{"formula": "Sr6IrO", "sg": "P-31m", "case": "+0.8% uniaxial strain along [0001]", "xc": "DFT-r2SCAN", "lattice parameter a [Å]": 7.220, "unit-cell edge length c [Å]": 7.174, "calculated density [g cm⁻³]": 3.764, "mean NN distance [Å]": 2.710, "shortest Ir–neighbor distance in the first coordination shell [Å]": 2.873, "longest center-to-vertex distance in the Ir coordination polyhedron [Å]": 2.873}
{"formula": "Mn₃NbFe₂", "sg": "P4/mmm", "xc": "SevenNet-0 (machine-learned potential)", "remark": "doubtful: it relaxed to a cell whose proportions differ from the given one's by over 8%", "volume [Å³ per atom]": 12.2}
{"formula": "Mn2FeAl3", "sg": "P4/mmm", "case": "+2% biaxial strain in the (001) plane", "xc": "DFT-PBEsol", "magnetic moment [μB per atom]": 0.00}
{"formula": "PtNi₂Te₃Se₃", "sg": "R3", "case": "in the unit cell of PtPd₂Te₃Se₃", "xc": "r2SCAN+rVV10", "computed energy gap [eV]": 0.00}
{"formula": "Ti₃V₂Hf₃", "sg": "Immm", "case": "P = 4 GPa", "xc": "DFT-r2SCAN", "volume [Å³ per atom]": 17.4}
{"formula": "ZrNb2WC4", "sg": "C2/m", "xc": "DFT-r2SCAN", "lattice parameter a [Å]": 10.55, "b lattice parameter [Å]": 3.178, "unit-cell edge length c [Å]": 5.519, "calculated density [g cm⁻³]": 9.281, "mean NN distance [Å]": 2.217, "angle between the a and c axes of the conventional cell [°]": 100.1}
{"formula": "CsNaZn₂P₂", "sg": "P4mm", "xc": "DFT-r2SCAN", "conduction-band effective mass [mₑ]": 0.20}
{"formula": "PbRuO3", "sg": "Pnma", "case": "at 6 GPa", "xc": "DFT-PBEsol", "remark": "doubtful: the cells may differ in a second way, such as a distortion that only some of them made, so their differences needn't come from the stated change", "magnetic moment [μB per atom]": 0.11}
{"formula": "Cu5AuAg2In6Sn2", "sg": "Fmm2", "xc": "DFT-r2SCAN", "volume [Å³ per atom]": 19.1}
{"formula": "MnCoPd2Ni8", "sg": "P-1", "case": "+2.4% biaxial strain in the (001) plane", "xc": "DFT-PBEsol", "magnetic moment [μB per atom]": 0.91}
{"formula": "Pb₂BO₃Br", "sg": "P321", "xc": "DFT-PBEsol", "static relative permittivity": 12.8}
{"formula": "hexagonal Gd2O3", "sg": "P-3m1", "case": "+1% biaxial strain in the (10-10) plane", "xc": "DFT-r2SCAN", "maximum atom-resolved spin moment [μB]": 6.752, "ΔE vs. the undeformed cell [meV per atom]": 1.011, "mean in-plane normal stress in the tension-positive convention [GPa]": 1.245}
{"formula": "CuNCO", "sg": "Pm", "xc": "GW (G0W0@HSE06)", "computed minimum direct energy gap [eV]": 2.709, "median optical transition energy [eV]": 5.903}
{"formula": "CH3SiNO", "sg": "Pnma", "case": "+2% biaxial strain in the (001) plane, other dimensions held", "xc": "rVV10", "ΔE vs. the undeformed cell [meV per atom]": 0.648, "mean in-plane normal stress in the tension-positive convention [GPa]": 0.414}
{"formula": "Li2Ga2S3Te", "sg": "C2", "xc": "MACE-MPA-0 (machine-learned potential)", "compression modulus [GPa]": 36}
{"formula": "Ir (iridium)", "xc": "PET-OMat-S (machine-learned potential)", "isotropic shear modulus μ (Hill approximation) [GPa]": 214.3, "VRH Young's modulus [GPa]": 529.8, "C11 [GPa]": 558.3, "C12 [GPa]": 222.5, "C44 [GPa]": 252.3, "Voigt-Reuss-Hill Poisson ratio ν_VRH": 0.236, "experiment": "shear modulus = 208 GPa (293 K), Young's modulus = 517 GPa (fcc, 293 K, static), C11 = 600 GPa (fcc, 298 K, adiabatic), C12 = 242 GPa (fcc, 298 K), C44 = 270 GPa (0 K), Poisson's ratio = 0.2495 (298 K, quasi-isotropic)"}
{"formula": "Co₂Cu₄Al", "sg": "C2/m", "case": "(001) in-plane biaxial strain of -3%, no out-of-plane cell relaxation", "xc": "DFT-PBEsol", "mean NN distance [Å]": 2.383, "shortest Co–neighbor distance in the first coordination shell [Å]": 2.328, "longest center-to-vertex distance in the Co coordination polyhedron [Å]": 2.682}
{"formula": "cyclododecasulfur (sulfur)", "case": "P = 4.5 GPa", "xc": "r2SCAN+D3(BJ)", "longest center-to-vertex distance in the S coordination polyhedron [Å]": 2.043, "volume change [%]": -18.53}
{"formula": "CaSnC₂O₆", "sg": "R3̄", "case": "+1.5% biaxial strain parallel to (0001)", "xc": "DFT-HSE06", "computed minimum direct energy gap [eV]": 4.946, "ΔE vs. the undeformed cell [meV per atom]": 1.813, "mean in-plane normal stress in the tension-positive convention [GPa]": 1.629}
{"formula": "PbZn₄Te₅", "sg": "R3̄m", "case": "P = 4 GPa", "xc": "DFT-HSE06", "DOS near E_F (about ±0.2 eV) [states/eV per atom]": 0.149}
{"formula": "L12 TiPt3", "sg": "Pm-3m", "xc": "DFT-r2SCAN", "formation energy per atom [eV per atom]": -0.92}
{"formula": "Cr5Co", "sg": "Cmmm", "xc": "PET-OMat-S (machine-learned potential)", "volume [Å³ per atom]": 11.5}
{"formula": "C₁₀H₁₄O₄Pt", "sg": "P1̄", "case": "P = 2 GPa", "xc": "rev-vdW-DF2", "conduction-band effective mass [mₑ]": 2.41}
{"formula": "BaSrSi₄", "sg": "P6/mmm", "xc": "PET-OMat-S (machine-learned potential)", "volume [Å³ per atom]": 24.2}
{"formula": "Li₂Ga₃AlIn₂", "sg": "Immm", "case": "in the unit cell of Zn₂Ga₃AlIn₂", "xc": "DFT-HSE06", "computed energy gap [eV]": 0.00}
{"formula": "ZrSiS₄", "sg": "I4₁/amd", "case": "P = 2 GPa", "xc": "PET-OMat-S (machine-learned potential)", "volume [Å³ per atom]": 21.1}
{"formula": "YCsO₂", "sg": "P6₃/mmc", "xc": "DFT-r2SCAN", "strong-absorption onset (α = 10 μm⁻¹) [eV]": 3.810, "optical reflectance for 589 nm light [%]": 11.33, "real refractive index (589 nm)": 2.015, "absorption index k at 589 nm": 0.017, "real refractive index (193 nm)": 2.204, "absorption index k at 193 nm": 0.688}
{"formula": "BaMgAg₂Al", "sg": "C2", "xc": "N12", "remark": "doubtful: it includes the strain energy of another functional's geometry", "total energy with respect to the I4̄m2-ordered phase [meV per atom]": 0.007}
{"formula": "ZnY₂Pd₃", "sg": "P4/mmm", "case": "-1% biaxial strain parallel to (001)", "xc": "SG4", "volume [Å³ per atom]": 18.3}
{"formula": "MgHgZnTe₃", "sg": "Imm2", "case": "[010], [001] shear strain component = +3.6%", "xc": "MS-B86bl", "hole conductivity effective mass (directional harmonic mean) [mₑ]": 0.215}
{"formula": "Ag5PO4F2", "sg": "Amm2", "xc": "DFT-HSE06", "computed energy gap [eV]": 1.57}
{"formula": "C₂H₇N₃S₂", "sg": "P1̄", "xc": "r2SCAN+rVV10", "formation energy per atom [eV per atom]": -0.03}